RhYSi (space group Pnma) by r2SCAN => mean atomic volume 18 A^3/atom
MgSm2Ge2 (space group P4/mbm) by r2SCAN => mean atomic volume 24 A^3/atom
Zn2Al2S5 (space group P21) by r2SCANh => mean atomic volume 21 A^3/atom
Pt3Pd3Ti2 (space group P63/mmc) by r2SCAN => mean atomic volume 15 A^3/atom
Aurivillius-phase strontium bismuth tantalate (space group Cmc21) by r2SCAN => mean atomic volume 14 A^3/atom [experiment: volume = 13.63 Å³/atom (diffraction)]
Ta8W (space group I4/mmm) by r2SCAN => mean atomic volume 18 A^3/atom
InNaGeSe4 (space group I-4) by r2SCAN => mean atomic volume 29 A^3/atom
vanadium oxydifluoride (VOF2) (space group Cc) by r2SCAN+U => mean atomic volume 13 A^3/atom
chromium gallium carbide MAX phase, no spin by r2SCAN => mean atomic volume 11 A^3/atom
SnCuLi2 (space group F-43m) by r2SCAN => mean atomic volume 15 A^3/atom [experiment: volume = 15.49 Å³/atom (diffraction)]
InAg6Mg3 (space group P21/m) by r2SCAN => mean atomic volume 18 A^3/atom
AuAsS (space group P21/m) by HSE06+D3 => mean atomic volume 21 A^3/atom
Sn4LiSe8 (space group F-43m) by r2SCAN+rVV10 => mean atomic volume 26 A^3/atom
Ga4SnSb2Te (space group I-4) by r2SCAN => mean atomic volume 29 A^3/atom
NaSc3H14P8O24 (space group P-1) by r2SCAN+rVV10 => mean atomic volume 11 A^3/atom
Nb2Sr3O7 (space group Cmcm) by r2SCAN => mean atomic volume 14 A^3/atom
BiIr2Sm5 (space group I4/mcm) by r2SCAN => mean atomic volume 27 A^3/atom
Ca2GeS4 (space group Pnma) by r2SCAN+rVV10 => mean atomic volume 25 A^3/atom
HgCuSI (space group Pna21) by r2SCAN => mean atomic volume 27 A^3/atom [experiment: volume = 26.18 Å³/atom (diffraction)]
InAsO3 (space group R3m) by PBE0 => mean atomic volume 16 A^3/atom
Rh4Pd2In2C (space group I4/mmm) by r2SCAN => mean atomic volume 14 A^3/atom
RhFe6Ge (space group P4/mmm) by r2SCAN => mean atomic volume 13 A^3/atom
Zr5Re (space group C2/m) by r2SCAN => mean atomic volume 22 A^3/atom
Ca2OS (space group Pmmn) by HSE06 => mean atomic volume 19 A^3/atom